Computed values

We ran PBEsol on MgO5V2 [Cmcm, #63] (at 6 GPa) and found that its orientationally averaged effective hole mass (harmonic average) is 4.232 m₀.
We ran PET-OMat-S (machine-learned potential) on GeMn8 [I4/mmm, #139] ((001)-plane biaxial strain: +0.8%) and found that its elastic strain energy is 0.699 meV per atom and its average in-plane stress (tensile positive) is 1.154 GPa.
We ran PET-OMat-S (machine-learned potential) on Fe3V [I4/mmm, #139] (remark: doubtful: the cell is unstable against strain in DFT) and found that its elastic stiffness constant C11 is 158.9 GPa, its elastic stiffness constant C12 is 287.5 GPa, its elastic stiffness constant C13 is 146.2 GPa, its elastic stiffness constant C33 is 185.9 GPa and its elastic stiffness constant C44 is 64.32 GPa.
When Br5CuLi4 [R3m, #160] is calculated with MS2, the theoretical lowest direct bandgap is 1.858 eV.
When Au9Li [Pmmm, #47] is calculated with HISS, the volume per atom is 17 Å³/atom.
When STe5Ti3 [P3m1, #156] is calculated with r²SCAN+D3(BJ), the formation energy is -0.9 eV/atom.
We ran PET-OMAD-S (machine-learned potential) on Ag2GeMgTe4 [P1, #1] and found that its polycrystalline shear modulus in the Voigt-Reuss-Hill approximation is 13.83 GPa, its E_VRH is 37.44 GPa, its largest normal-mode wavenumber at the simulation cell's Brillouin-zone center is 253.2 cm^-1, its energy per atom referenced to the I-42m atomic arrangement is 0.708 meV per atom, its VRH Poisson's ratio is 0.354 and its polycrystalline longitudinal elastic wave velocity v_l is 3.343 km s⁻¹.
We ran TM on TiRh [P4/mmm] (-3% uniaxial strain along [001]) and found that its volume per atom is 15 Å³/atom. As measured, unstrained TiRh (P4/mmm) has a volume of 14.60 Å³/atom (diffraction).
We ran PBEsol on CuO3Sm [Pm-3m, #221] and found that its formation energy is -1.8 eV/atom.
We ran PBEsol on CrHf4N4 [I4/m, #87] and found that its formation energy is -1.6 eV/atom.
When Au4SnSb [P4mm] is calculated with LDA, the N(E) within ~0.2 eV of E_F is 0.292 states/eV per atom.
When BaMgPb [P4/nmm, #129] is calculated with PBEsol, the formation energy is -0.5 eV/atom.
When Ga4In3N7 [R3m] is calculated with PBEsol, the polycrystalline shear modulus in the Voigt-Reuss-Hill approximation is 72.65 GPa, the E_VRH is 189.0 GPa, the elastic stiffness constant C11 is 270.1 GPa, the elastic stiffness constant C12 is 101.6 GPa and the elastic stiffness constant C13 is 88.16 GPa.
We ran HSE06+D3(BJ) on Al3BN2Sb2 [Pm, #6] (lattice parameters set to Ga3BN2Sb2 values) and found that its theoretical band gap E_g is 0.0 eV.
When CoCu4Ni5 [P4/mmm, #123] is calculated with PBEsol+SOC, the theoretical band gap E_g is 0.0 eV.
We ran HSE06 on SrCaNi4F12 [C2/m] (+2% biaxial strain in the (001) plane) and found that its net magnetic moment μ is 0.4 μB per atom.
When LaO4SrV [I4mm, #107] is calculated with r2SCAN, the lattice parameter a is 3.868 Å, the length of lattice vector c is 12.59 Å, the density ρ is 6.023 g/cm^3 and the mean distance to the closest neighbouring atom is 2.114 Å.
We ran PBEsol+DMFT on CoMn7 [Fm-3m] (remark: not the ground state) and found that its largest persistent d-electron local moment in the paramagnet is 0.658 μB, its highest instantaneous on-site magnetic moment of the d electrons is 2.121 μB and its QP mass enhancement is 1.789.
When Rb2LiScH6 [Fm-3m] is calculated with HSE06, the conduction-band effective mass is 0.77 m₀.
When KNbO3 [Pm-3m] (at 12 GPa) is calculated with PBEsol (remark: doubtful), the orientationally averaged effective hole mass (harmonic average) is 1.379 m₀.
When B2RuW2 [P4/mbm, #127] is calculated with SevenNet-0 (machine-learned potential), the elastic stiffness constant C44 is 106.6 GPa, the VRH Poisson's ratio is 0.413, the polycrystalline longitudinal elastic wave velocity v_l is 5.458 km s⁻¹, the polycrystalline transverse sound velocity is 2.105 km s⁻¹ and the Debye temperature (elastic) is 316.3 K.
We ran optPBE-vdW on H4Si [I-43m, #217] ((111)-plane biaxial strain: -0.8%) (remark: doubtful) and found that its orientationally averaged effective hole mass (harmonic average) is 1.458 m₀.
When Co10Ta5V [Immm, #71] ((001)-plane biaxial strain: +3%) is calculated with PBEsol, the lattice parameter a is 6.929 Å, the b-axis lattice constant is 7.917 Å, the length of lattice vector c is 7.447 Å, the density ρ is 12.56 g/cm^3, the mean distance to the closest neighbouring atom is 2.484 Å and the shortest V–neighbor distance in the first coordination shell is 2.458 Å.
We ran SOGGA on wurtzite-stannite Ag2HgSe4Sn (under uniaxial strain of +2% in the [010] direction) and found that its elastic strain energy is 1.205 meV per atom and its tension-positive uniaxial stress is 0.740 GPa.